Computed values

According to r2SCAN+rVV10, Cd substituting for Li in Li2MnBr4 (Cmmm) (1 in 8) has a highest spin moment of any atom of 4.590 μB.
According to r2SCAN+rVV10, CrCl2I (Cmcm) (remark: not the ground state) has a highest spin moment of any atom of 2.885 μB.
According to HSE12s, Ruddlesden-Popper Al2O7Sm2Sr has a highest spin moment of any atom of 4.955 μB.
At the DFT (LDA) level, a neutral Sb-on-I antisite defect in I6KMnSb (P312, #149) (27-atom supercell) shows a highest spin moment of any atom of 4.671 μB.
At the DFT-r2SCAN level, a H substitutional on O (site 2 of 2) in BiO8V2Y (I-4m2, #119) (with 4.17% hydrogen) (remark: doubtful: differences from other cells or methods may come from unequal k-meshes, smearings or other settings) shows a highest spin moment of any atom of 0.697 μB.
At the DFT-r2SCAN level, Co5W (Pm, #6) (remark: doubtful) shows a highest spin moment of any atom of 1.941 μB.
According to DFT-HSE06, a Re substitutional on Sn in La2O7Sn2 pyrochlore (1 in every 8 substituted) (remark: doubtful: two programs disagree under PBEsol) has a highest spin moment of any atom of 1.840 μB.
At the DFT-r2SCAN level, the (001) surface of LiMnF4 (P21/c) (13.1 Å film) shows a highest spin moment of any atom of 3.427 μB.
According to DFT-r2SCAN, Br6Cs2Mn (Fm-3m, #225) has a highest spin moment of any atom of 3.269 μB.
At the DFT-r2SCAN level, a Re substitutional on Pb in tetragonal O3PbTi (1 in every 8 substituted) (remark: doubtful) shows a highest spin moment of any atom of 1.483 μB.
At the HISS level, a neutral vacancy on the Mn sublattice (site 2 of 2) in Bi2MnSr (C2, #5) (32-atom supercell) shows a highest spin moment of any atom of 4.497 μB.
Measurements on CrO3Y (Pnma) find an ordered moment of 2.45 μB (orthorhombic perovskite, for Cr, 12 K, neutron powder diffraction). At the DFT-r2SCAN level, perovskite CrO3Y (remark: not the ground state) shows a highest spin moment of any atom of 2.824 μB.
At the PBEsol+U level, Cu2H2NaO10Se2 (C2/m, #12) shows a highest spin moment of any atom of 0.420 μB.
At the DFT-PBEsol level, the ErKTe2(11-20) surface (R-3m, #166) (slab thickness = 4.4 Å) shows a highest spin moment of any atom of 2.660 μB.
At the rMS-RPBEl level, a neutral vacancy on the Cs sublattice in Cl6Cs2LiTl (Fm-3m, #225) (30-atom supercell) shows a highest spin moment of any atom of 0.086 μB.
At the DFT-r2SCAN level, CoPd6Sb (P4/mmm, #123) shows a highest spin moment of any atom of 2.389 μB.
According to DFT-PBEsol, MnNaO4Rb2 (P21/m, #11) has a highest spin moment of any atom of 1.444 μB.
At the LAK level, IMnO6Rb (P312, #149) shows a highest spin moment of any atom of 2.834 μB.
According to DFT-PBEsol, a (110)-cut slab of O4TiV (t_film ≈ 14 Å, surface ∥ parent {112}_tet, Se replacing the outermost O) has a highest spin moment of any atom of 0.969 μB.
At the vdW-DF2 level, the Cl3CrRb(100) surface (C2/c, #15) (slab thickness = 12.0 Å) (remark: not the ground state) shows a highest spin moment of any atom of 3.834 μB.
At the DFT-PBEsol level, O6PrSbSr2 (P21/c, #14) shows a highest spin moment of any atom of 1.795 μB.
At the r2SCAN+rVV10 level, Li2MnO6Te (C2, #5) shows a highest spin moment of any atom of 2.621 μB.
At the r2SCAN+rVV10 level, the BaFeO6Te(11-20) surface (P312, #149) (slab thickness = 7.6 Å) shows a highest spin moment of any atom of 3.975 μB.
At the DFT-r2SCAN level, the CoFeSb2Ti2(11-20) surface (R3m, #160) (slab thickness = 4.1 Å) (remark: doubtful) shows a highest spin moment of any atom of 2.385 μB.
According to HSEsol, the Ba2O6SbTb(110) surface (Fm-3m, #225) (slab thickness = 6.0 Å) has a highest spin moment of any atom of 5.816 μB.
At the HSE12 level, the CmCl3(10-10) surface (P63/m, #176) (slab thickness = 6.4 Å) shows a highest spin moment of any atom of 6.767 μB.
At the HSEsol level, Mn2CoO6 (C2/m) (remark: not the ground state) shows a highest spin moment of any atom of 2.806 μB.
At the HISS level, C2CuF6O6S2 (P-1, #2) shows a highest spin moment of any atom of 0.851 μB.
According to DFT-r2SCAN, the (100) surface of Cs2RhF4Cl2 (I4/mmm) (3.5 Å film) has a highest spin moment of any atom of 0.670 μB.
According to DFT-PBEsol, a (110) film of FePd2Zn (about 8 Å thick, with Ga for the outermost Zn) has a highest spin moment of any atom of 3.147 μB.
At the MGGAC level, a neutral Y vacancy in Y2CI2 (P-3m1) (45-atom cell) (remark: doubtful: differences from other cells or methods may come from unequal k-meshes, smearings or other settings) shows a highest spin moment of any atom of 0.363 μB.
According to OFR2, Mg2Co3CuO8 (R3m) has a highest spin moment of any atom of 0.464 μB.